Crystal, Symmetry, System, Theory, Remark, Result, experimental value
BaMgC2O6, R-3c, -, LDA, -, ΔE (vs. R3̄m phase) -1.37 meV per atom, -
tetragonal titanium(II) hydride, -, "biaxial ε∥ = +0.5%, (110) plane", revPBE, -, N(E) within ~0.2 eV of EF 0.536 states/eV per atom; ⟨vF⟩ 1.943 10⁵ m/s; strain energy 0.155 meV per atom; mean in-plane stress (negative in compression) 0.077 GPa, -
lead tin tetrafluoride (PbSnF₄), C222₁, "biaxial ε∥ = +2%, (010) plane", r²SCAN, -, V/N 18 A^3/atom, -
LaNbSe4, P-4m2, on the lattice of YNbSe4, GGA-PBEsol, -, calculated band gap Eg 0.0 eV, -
SrSc₂TiO₆, R3, -, GGA-PBE, doubtful, harmonic mean of the directional hole effective masses 2.344 m_0, -
WNbIr₂O₈, Pmmm, -, GGA-PBEsol, doubtful: it includes the strain energy of another functional's geometry, formation energy per atom -1.6 eV/atom, -
ZrSi₂O₆, C222, "biaxial ε∥ = -1.2%, (001) plane", HSE06@PBE, -, calculated band gap Eg 6.8 eV, -
La₂Co₃Cu₃, Pmmm, "biaxial ε∥ = +2.4%, (001) plane", LDA, -, maximum distance from Co to its first-shell neighbors 2.911 Å, -
Tl2As2SnS6, P-3, -, HSE06@PBE, -, calculated smallest direct gap 1.752 eV, "band gap = 1.68 eV (powder, diffuse reflectance)"
In₃GaN₄, Pm, -, MACE-MPA-0+D3(BJ) (machine-learned potential), -, V/N 15 A^3/atom, -
Al₆PAs₅, P3m1, -, GW (G₀W₀@PBE), -, calculated smallest direct gap 2.848 eV, -
Mo₄CoNi, R3̄m, under an applied pressure of 1.5 GPa, GGA-PBE, doubtful, net spin moment 0.0 μB/atom, -
ScY2AlN4, P-42m, -, SevenNet-l3i5+D3(BJ) (machine-learned potential), -, K0 132 GPa, -
SnCd₃Se₂Te₂, P4mm, -, rev-vdW-DF2, -, lattice constant a 4.227 Å; lattice parameter c 11.92 Å; mass density 6.774 g/cc; mean nearest-neighbour distance 2.884 Å; minimum distance from Se to its nearest neighbors 2.829 Å; maximum distance from Se to its first-shell neighbors 2.989 Å, -
ZrHf₂SiO₈, Imm2, -, GGA-PBEsol, -, calculated band gap Eg 2.6 eV, -
Ba2NbTiO6, P4/mmm, -2% biaxial strain in the (110) plane, GGA-PBEsol, -, lattice strain perpendicular to the (110) planes 1.401 %, -
MnCu₂Al Heusler alloy, -, -, LDA, -, N(E) within ~0.2 eV of EF 0.385 states/eV per atom; ⟨vF⟩ 6.579 10⁵ m/s; spin polarization ratio near the Fermi energy -9.04 %; largest single-site spin moment (m_max) 3.011 μB, "ordered moment = 3.7 μB (for Mn, 77 K, neutron diffraction)"
SnSi₄C₂Ge₃, Cm, "biaxial ε∥ = +2%, (001) plane", r²SCAN, -, N(E) within ~0.2 eV of EF 0.033 states/eV per atom; strain energy 9.455 meV per atom; mean in-plane stress (negative in compression) 4.208 GPa, -
CdZn₃S₄, P3m1, -, GGA-PBEsol, -, calculated band gap Eg 1.5 eV, "Cd0.25Zn0.75S (alloy, P63mc): band gap = 3.2 eV (film, optical absorption)"
La₅AgPb₃, P6₃/mcm, -, MACE-MPA-0 (machine-learned potential), -, V/N 33 A^3/atom, -
SnSeTe, -, "two-dimensional crystal, at the lattice parameters of WSeTe", GGA-PBEsol, -, mean nearest-neighbour distance 2.815 Å; thickness excluding van der Waals radii 5.443 Å; avg. NN distance at the Sn site (6 neighbors) 3.150 Å, -
VTaNbC₃, I4mm, -, LDA, -, V/N 10 A^3/atom, -
WTi₂V₂C₅, R3m, "biaxial ε∥ = +0.8%, (0001) plane", GGA-PBE, -, N(E) within ~0.2 eV of EF 0.348 states/eV per atom; strain energy 2.225 meV per atom; mean in-plane stress (negative in compression) 4.664 GPa, -
LaAgO₃, R3̄c, R3̄c symmetry prior to optimization, GGA-PBEsol, doubtful, N(E) within ~0.2 eV of EF 0.197 states/eV per atom, -